{"formula": "MnCoSSe", "sg": "P-6m2, no. 187", "xc": "MACE-MPA-0 (machine-learned potential)", "remark": "without LO-TO splitting", "top optical phonon [cm⁻¹]": 200}
{"formula": "InGaS2", "sg": "R3m, no. 160", "xc": "MACE-MPA-0+D3(BJ) (machine-learned potential)", "shear modulus (Hill average) [GPa]": 16.97, "Young's modulus (Hill average) [GPa]": 41.44, "elastic constant C11 [GPa]": 79.59, "elastic constant C12 [GPa]": 25.61, "elastic constant C13 [GPa]": -4.25, "elastic constant C33 [GPa]": 47.13}
{"formula": "Ga7AlP8", "sg": "P-4m2, no. 115", "case": "(001) plane strained biaxially by +2.4%", "xc": "PBEsol", "lattice constant a [Å]": 3.942, "lattice constant c [Å]": 21.27, "density [g/cm³]": 3.832, "mean distance to the nearest neighbour [Å]": 2.377, "shortest distance from Ga to its first shell of neighbours [Å]": 2.376, "longest distance from Ga to its first shell of neighbours [Å]": 2.380}
{"formula": "YAgS2O8", "sg": "Amm2, no. 38", "case": "under 10 GPa", "xc": "PET-MAD-S 1.6 (machine-learned potential)", "volume [Å³ per atom]": 11}
{"formula": "PtNi3Ge2Si2", "sg": "P4mm, no. 99", "case": "(001) plane strained biaxially by -3%", "xc": "rVV10", "density of states within about 0.2 eV of the Fermi level [states/eV per atom]": 0.322}
{"formula": "ilmenite-type SnMnO3", "case": "under 5 GPa", "xc": "revPBE", "net moment [μB per atom]": 0.0}
{"formula": "Li2ScSbS4", "sg": "C2/m, no. 12", "xc": "r2SCAN", "mean electron mass [electron masses]": 0.87}
{"formula": "Sb2SeTe2", "case": "sheet", "xc": "PBEsol", "lattice constant a [Å]": 4.156, "mean distance to the nearest neighbour [Å]": 2.936, "height between the outermost atoms [Å]": 7.222, "shortest distance from Te to its first shell of neighbours [Å]": 2.971, "longest distance from Te to its first shell of neighbours [Å]": 3.130}
{"formula": "GeSi2", "sg": "P-3m1", "case": "-2.4% uniaxial strain along [1-100]", "xc": "PBEsol", "remark": "doubtful: the gap is so narrow that the bands may be crossed or inverted", "computed band gap [eV]": 0.1}
{"formula": "Li2TaNbO6", "sg": "R3, no. 146", "case": "uniaxial [0001] strain of -1%", "xc": "PET-OMAD-S (machine-learned potential)", "energy relative to the unstrained cell [meV/atom]": 0.654, "uniaxial stress, positive in tension [GPa]": -1.995}
{"formula": "InAlSb2", "sg": "P3m1", "xc": "PBEsol", "remark": "without LO-TO splitting", "top optical phonon [cm⁻¹]": 305}
{"formula": "NiCu2Ag", "sg": "P4/mmm, no. 123", "xc": "PET-OMat-S (machine-learned potential)", "remark": "without LO-TO splitting", "top optical phonon [cm⁻¹]": 232}
{"formula": "RuCo", "sg": "R-3m, no. 166", "case": "shear strain of +3.6% between the [11-20] and [1-100] directions", "xc": "SevenNet-l3i5 (machine-learned potential)", "remark": "not the ground state", "energy relative to the unstrained cell [meV/atom]": 4.858, "shear stress [GPa]": 3.449}
{"formula": "WC-type MoP", "case": "under 4.5 GPa", "xc": "PBEsol", "volume [Å³ per atom]": 14, "expt.": "MoP (P-6m2) at ambient pressure: volume = 14.35 Å³/atom (diffraction)"}
{"formula": "NiAs-type MnSe", "case": "(0001) plane strained biaxially by -2%", "xc": "PBEsol", "volume [Å³ per atom]": 17, "expt.": "unstrained MnSe (P63mc): volume = 24.70 Å³/atom (diffraction)"}
{"formula": "Al2PSb", "sg": "P3m1", "xc": "PBE", "volume [Å³ per atom]": 25}